Within GGA-PBE, hafnium titanium zirconium nitride (HfTi2ZrN4) (P2/m) is found to have a density of 8.098 g/cm³, a mean distance to the nearest neighbour of 2.189 Å, a lattice constant a of 5.384 Å, a lattice constant b of 3.137 Å, a lattice constant c of 5.435 Å and a β of the conventional cell of 109.7 °.
Sn3GeO8 (P2/m) was studied in SCAN (remark: doubtful: it includes the strain energy of another functional's geometry), where its formation energy equals -1.83 eV per atom.
SbNbO4 (P21/c) (started as P-1) was studied in LDA (remark: doubtful: it includes the strain energy of another functional's geometry), where its energy relative to the P21/c structure equals -0.03 meV/atom.
GeTiO4 (P312) (-1% biaxial strain in the (0001) plane) was studied in r²SCAN, where its strain normal to the (0001) plane equals 0.269 %.
Within vdW-DF, intermetallic TaNb5Mo6Al4 (C2) (+2.4% biaxial strain in the (001) plane, other dimensions held) (remark: doubtful) is found to have a density of states within about 0.4 eV of the Fermi level of 0.894 states/eV per atom.
Within MACE-MPA-0 (machine-learned potential), TiSiC2 (P3m1) is found to have a volume of 11.9 Å³ per atom.
Within PBE+D3, Li2O (Fm-3m) (+1.2% biaxial strain in the (110) plane) is found to have a calculated smallest direct gap of 5.109 eV.
Within GGA-PBE, GaAl2AsSb2 (P3m1) (-2% biaxial strain in the (11-20) plane) (remark: doubtful: the gap is so narrow that the bands may be crossed or inverted) is found to have a calculated smallest direct gap of 0.076 eV.
Within MACE-MPA-0 (machine-learned potential), SnWSe4 (P2/m) (remark: doubtful: it includes the strain energy of another functional's geometry) is found to have a formation energy of -0.24 eV per atom.
Within GGA-PBE, CuAu-ordered Ga2PAs is found to have a lowest optical phonon at the zone centre (negative if imaginary) of 88.68 cm⁻¹.
gold silver antimonide (Au5Ag6Sb3) (P3m1) was studied in r²SCAN (remark: doubtful), where its density of states within about 0.4 eV of the Fermi level equals 0.315 states/eV per atom.
Within LDA, antiperovskite Cr3GaN is found to have a bulk modulus of 285 GPa.
purple gold (AuAl2) was studied in BLYP (remark: without LO-TO splitting), where its highest zone-center phonon equals 223 cm⁻¹.
Within GGA-PBEsol, intermetallic AlGaBi2 (P-4m2) is found to have a density of states within about 0.2 eV of the Fermi level of 0.304 states/eV per atom.
potassium titanium vanadium fluoride (KTi2VF10) (Fdd2) was studied in PBE+U, where its lattice constant a equals 13.49 Å, its lattice constant b equals 16.74 Å and its lattice constant c equals 7.770 Å.
Within GGA-PBEsol, HgZn2SeTe2 (P3m1) (at 6 GPa) (remark: without LO-TO splitting) is found to have a highest zone-center phonon of 219 cm⁻¹.
MgZnNF (P3m1) was studied in GGA-PBE, where its formation energy equals -1.13 eV per atom.
scandium yttrium oxide (ScYO3) (R3c) (-1.5% uniaxial strain along [0001]) was studied in r²SCAN, where its mean transverse strain equals 0.317 %.
Within PET-OMAD-S (machine-learned potential), zirconium titanium niobium nitride (ZrTiNb4N6) (C2) is found to have a lowest optical phonon at the zone centre (negative if imaginary) of -111.8 cm⁻¹.
Within GGA-PBEsol, Cu2ZnSnSe4 (I-42m) (-2% uniaxial strain along [001]) is found to have a volume of 22.6 Å³ per atom. As measured, unstrained Cu2ZnSnSe4 (I-42m) has a volume of 22.93 Å³/atom (diffraction).
antiperovskite Sc3BPb was studied in BLYP, where its density of states within about 0.2 eV of the Fermi level equals 0.274 states/eV per atom.
Within GGA-PBE, Al4SbPAs2 (Pm) is found to have a volume of 24.5 Å³ per atom.
In2Ga2P3Sb (Cmm2) (Ima2 order) was studied in GGA-PBEsol, where its density equals 4.910 g/cm³, its mean distance to the nearest neighbour equals 2.466 Å, its lattice constant a equals 8.175 Å, its lattice constant b equals 8.248 Å and its lattice constant c equals 5.857 Å.
Within GGA-PBE, Ba2SrIrO6 (Fm-3m) (-3% uniaxial strain along [001]) (remark: not the ground state) is found to have a density of states within about 0.2 eV of the Fermi level of 0.388 states/eV per atom, a spin polarisation near the Fermi level of 24.80 % and a largest spin moment on one atom of 1.180 μB.